Calculated properties

TiNbWN3 (Cm, #8)
functional: PET-OMAD-S (machine-learned potential)
cell volume per atom: 10.0 Å^3/atom

CdMg3ZnS2Te3 (Cm)
functional: r2SCAN meta-GGA
cell volume per atom: 28.4 Å^3/atom

ordered In0.8Al0.2N (R3m, #160)
functional: r2SCAN+D3(BJ)
cell volume per atom: 14.4 Å^3/atom

NaSrP (F-43m, #216)
functional: SCAN
cell volume per atom: 29.0 Å^3/atom

W2TiSi2C5 (R3m, #160), +2% axial strain in the [0001] direction
functional: PET-MAD-S 1.6 (machine-learned potential)
cell volume per atom: 11.9 Å^3/atom

Sc2InAlN4 (C2/m, #12)
functional: PET-MAD-S 1.6 (machine-learned potential)
cell volume per atom: 10.9 Å^3/atom

TiWPt6 (P-6m2, #187)
functional: r2SCAN meta-GGA
cell volume per atom: 15.2 Å^3/atom

orthorhombic Cu2GeSe3 (Imm2), +1% biaxial strain in the (001) plane
functional: HSE06 hybrid DFT
cell volume per atom: 22.0 Å^3/atom
lab value: unstrained Cu2GeSe3 (Cc): volume 21.48 Å³/atom (293 K, diffraction)

YPd3Al2 (P6/mmm)
functional: BEEF-vdW
cell volume per atom: 18.0 Å^3/atom

MgNiAgIn (F-43m, #216)
functional: HSE06 hybrid DFT
cell volume per atom: 16.6 Å^3/atom

Y3AlN (Pm-3m, #221)
functional: PET-OMAD-S (machine-learned potential)
cell volume per atom: 21.1 Å^3/atom

Al4BAs3Sb2 (R3m, #160), P = 1 GPa
functional: DFT (PBEsol)
cell volume per atom: 23.1 Å^3/atom

BeCu2SnTe4 (I-4, #82)
functional: HISS
cell volume per atom: 26.9 Å^3/atom

wurtzite gallium monophosphide, +1.6% axial strain in the [11-20] direction
functional: MS1
cell volume per atom: 20.8 Å^3/atom
lab value: unstrained GaP (F-43m): volume 20.24 Å³/atom (diffraction)

Mn2CoSn (F-43m), -1% biaxial strain in the (111) plane
functional: HSE06 hybrid DFT
cell volume per atom: 15.0 Å^3/atom

Hg2Zn3SSe4 (R3m, #160)
functional: PET-OMAD-S (machine-learned potential)
cell volume per atom: 24.1 Å^3/atom

Lu4S4TeSe (C2/m)
functional: DFT (PBEsol)
cell volume per atom: 26.0 Å^3/atom

La3In2 (I4/mmm)
functional: HSEsol
cell volume per atom: 31.1 Å^3/atom

L12 TiPt3 (Pm-3m, #221), P = 12 GPa
functional: MS-PBEl
cell volume per atom: 14.2 Å^3/atom
lab value: TiPt3 (Pm-3m) at ambient pressure: volume 14.80 Å³/atom (diffraction)

ZrV5N6 (P-3m1, #164)
functional: GFN1-xTB (tight binding)
remark: doubtful: it relaxed to a cell whose proportions differ from the given one's by over 8%
cell volume per atom: 8.6 Å^3/atom

BiGaO3 (Cm, #8), (001) biaxial strain, ε = +2%
functional: r2SCAN meta-GGA
cell volume per atom: 13.3 Å^3/atom

MnP-type WP (Pnma), -1% uniaxial strain along [100]
functional: MACE-MPA-0 (machine-learned potential)
cell volume per atom: 14.5 Å^3/atom
lab value: unstrained WP (Pnma): volume 14.39 Å³/atom (diffraction)

LaAlBr6 (Fm-3m, #225)
functional: PBEsol+SOC
cell volume per atom: 38.7 Å^3/atom

Ga3P2As (P3m1, #156), (0001) biaxial strain, ε = -1.5%
functional: r2SCAN-L
cell volume per atom: 20.7 Å^3/atom

Sr2O5I (C2)
functional: DFT (PBEsol)
cell volume per atom: 18.0 Å^3/atom

Mn (elemental manganese) (R-3m, #166), P = 15 GPa
functional: rev-vdW-DF2
cell volume per atom: 10.0 Å^3/atom
lab value: Mn (I-43m) at ambient pressure: volume 12.21 Å³/atom (298 K, diffraction)

spinel zinc orthosilicate
functional: r2SCAN+rVV10
cell volume per atom: 9.6 Å^3/atom
lab value: Zn2SiO4 (R-3): volume 12.52 Å³/atom (diffraction)

ZnO (P3m1), +2.4% biaxial strain in the (0001) plane
functional: Tersoff (force field)
cell volume per atom: 12.1 Å^3/atom
lab value: unstrained ZnO (P63mc): volume 11.80 Å³/atom (diffraction)

HgCd5S3Se3 (P3m1)
functional: PET-OMat-S+D3(BJ) (machine-learned potential)
cell volume per atom: 27.0 Å^3/atom

Y3InN (Pm-3m)
functional: r2SCAN meta-GGA
cell volume per atom: 22.3 Å^3/atom

Cs2SnCl5I (I4mm)
functional: AM05
cell volume per atom: 35.4 Å^3/atom

Zn3HgS3Te (Pmm2, #25)
functional: Stillinger-Weber (force field)
cell volume per atom: 23.1 Å^3/atom